Q: What does AM05 give for LTO CuLa2O4 (+2.25% shear, axes [001] and [100])?
A: The calculated E_gap is 0.00 eV.

Q: What does WC give for CdSiSbAs [I212121, no. 24] (remark: doubtful: the gap is so narrow that the bands may be crossed or inverted)?
A: The calculated E_g^dir is 0.026 eV.

Q: What does r²SCAN give for Ruddlesden-Popper ZrBa2O4 (under uniaxial strain of +1% in the [001] direction)?
A: The median optical transition energy is 8.800 eV, the energy relative to the unstrained structure is 0.707 meV/atom and the σ_uniaxial (tensile > 0) is 1.552 GPa.

Task: estimate the r²SCAN result for Cu2Co2Hf3 [I4/mmm, no. 139] (at a pressure of 3 GPa).
Answer: lattice parameter a 3.179 Å, lattice parameter c 21.03 Å, calculated density 12.19 g/cm3, average nearest-neighbor distance ⟨d_NN⟩ 2.632 Å and mean Hf-site bond distance (CN = 14) 2.943 Å

Task: estimate the r²SCAN result for FeBiO3 [R3m, no. 160].
Answer: average volume per atom 13.2 Å^3/atom
As measured, FeBiO3 (R3c) has a volume of 12.48 Å³/atom (diffraction).

Task: estimate the RPA@PBEsol result for CoHf2N2 [I4/mmm, no. 139] (remark: doubtful: it includes the strain energy of another functional's geometry).
Answer: heat of formation -1.38 eV per atom

Q: What does PBEsol give for AlCo4W [F-43m, no. 216]?
A: The lowest zone-center optical phonon frequency (negative if imaginary) is -86.80 1/cm.

Q: What does r²SCAN give for GdSH [P4/nmm] (at 2 GPa)?
A: The average volume per atom is 15.5 Å^3/atom.

Q: What does HSE12s give for Li7Au2 [P-31m]?
A: The electronic DOS in a window of about ±0.2 eV centered on the Fermi energy is 0.292 states/eV per atom.

Task: estimate the TASK result for Cd3MgSe4 [R3m, no. 160].
Answer: hole eff. mass (directional harmonic avg.) 0.431 m_e

Q: What does PBEsol give for Ni2Pt2Pd3Fe3 [Pm, no. 6] (+3.6% shear, axes [100] and [010])?
A: The electronic DOS in a window of about ±0.2 eV centered on the Fermi energy is 0.958 states/eV per atom, the spin polarisation in the vicinity of the Fermi level is -55.58 %, the maximum spin magnetic moment on a single atom is 2.955 Bohr magnetons, the energy relative to the unstrained structure is 4.095 meV/atom and the tangential stress is 2.816 GPa.

Task: estimate the LDA (VWN) result for RuRhCo [Pmm2].
Answer: magnetic moment 0.52 μ_B/atom

Task: estimate the r²SCAN+rVV10 result for Ti4SiC5 [R3m, no. 160].
Answer: calculated density 3.930 g/cm3, average nearest-neighbor distance ⟨d_NN⟩ 1.892 Å, lattice parameter a 3.026 Å, lattice parameter c 44.69 Å and mean first-shell distance ⟨R⟩ for the Ti site 2.078 Å

Q: What does PBEsol give for PbAu6Sr2 [Fm-3m, no. 225]?
A: The heat of formation is -0.39 eV per atom.

Task: estimate the PET-MAD-S 1.6 (machine-learned potential) result for Sn4ZnAlIn4Mg2 [I222, no. 23] (-0.5% (010) biaxial strain).
Answer: energy relative to the unstrained structure 0.179 meV/atom and average in-plane normal stress (+ tensile, − compressive) -0.241 GPa

Q: What does HSE06+D3 give for C16H28CuN2O2 [C2/c, no. 15] (-2.25% (100) biaxial strain) (remark: doubtful)?
A: The hole eff. mass (directional harmonic avg.) is 6.024 m_e.

Q: What does PBEsol give for ZrFe6Ge4 [R-3m, no. 166] (ferromagnetic alignment)?
A: The electronic DOS in a window of about ±0.4 eV centered on the Fermi energy is 1.075 states/eV per atom, the spin polarisation in the vicinity of the Fermi level is -35.04 % and the maximum spin magnetic moment on a single atom is 1.746 Bohr magnetons.

Task: estimate the CAM-B3LYP result for C2H4N2S2 [P21/c, no. 14].
Answer: calculated E_gap 6.09 eV

Q: What does HSE06 give for CoHfF6 [R-3]?
A: The maximum spin magnetic moment on a single atom is 2.794 Bohr magnetons.

Task: estimate the LDA result for N2O [Pnma] (+1.12% shear strain between [001] and [100]).
Answer: calculated E_g^dir 5.262 eV

Q: What does rVV10 give for C3H9ISn [P21/m, no. 11]?
A: The calculated E_gap is 3.46 eV.

Task: estimate the SevenNet-l3i5 (machine-learned potential) result for Al3Ru2Mn [P4/mmm, no. 123].
Answer: modulus of rigidity (Hill average) 52.83 GPa, Hill-averaged Young's modulus 137.9 GPa, single-crystal elastic constant C11 221.1 GPa, single-crystal elastic constant C12 95.23 GPa, single-crystal elastic constant C13 78.94 GPa and single-crystal elastic constant C33 143.2 GPa

Task: estimate the r²SCAN+rVV10 result for Sn2PtPdS6 [Cm, no. 8].
Answer: mean Sn-site bond distance (CN = 4) 2.412 Å

Task: estimate the rSCAN result for SnBr2 [Pnma, no. 62] (under uniaxial strain of -3% in the [001] direction) (remark: doubtful).
Answer: hole eff. mass (directional harmonic avg.) 0.807 m_e

Task: estimate the r²SCAN result for InZr4MgC2 [P-6m2, no. 187].
Answer: heat of formation -0.72 eV per atom

Task: estimate the SCAN result for a 2D sheet of Sb4S3Se3 (in-plane ε_xx = ε_yy = +2%).
Answer: hole eff. mass (directional harmonic avg.) 0.414 m_e

Task: estimate the PBEsol+DMFT result for Fe2P2N3Br3 [P1, no. 1].
Answer: highest long-lived on-site d-electron moment in the paramagnetic (PM) phase 3.736 Bohr magnetons and maximum instantaneous local moment of a d shell 3.781 Bohr magnetons

Task: estimate the vdW-DF-C09 result for Ni9TiZrY [R3m, no. 160].
Answer: electronic DOS in a window of about ±0.4 eV centered on the Fermi energy 1.089 states/eV per atom

Task: estimate the r²SCAN result for Hf4CB [I41md, no. 109] (lattice fixed to that of Hf4CN).
Answer: average nearest-neighbor distance ⟨d_NN⟩ 2.236 Å and mean B-site bond distance (CN = 6) 2.278 Å

Q: What does PBEsol give for AlB2-type CrB2?
A: The electronic DOS in a window of about ±0.4 eV centered on the Fermi energy is 0.679 states/eV per atom and the maximum spin magnetic moment on a single atom is 1.136 Bohr magnetons.
As measured, it has an ordered moment of 0.5 μB (hexagonal C32 (AlB2-type), single crystal, for Cr, neutron scattering).

Task: estimate the DSH result for C13H11Br2N2Sb [Cm, no. 8] (+1.6% (001) biaxial strain).
Answer: calculated E_gap 4.45 eV

Task: estimate the HSE12s result for Co2BeSi [P4/mmm, no. 123].
Answer: average volume per atom 9.1 Å^3/atom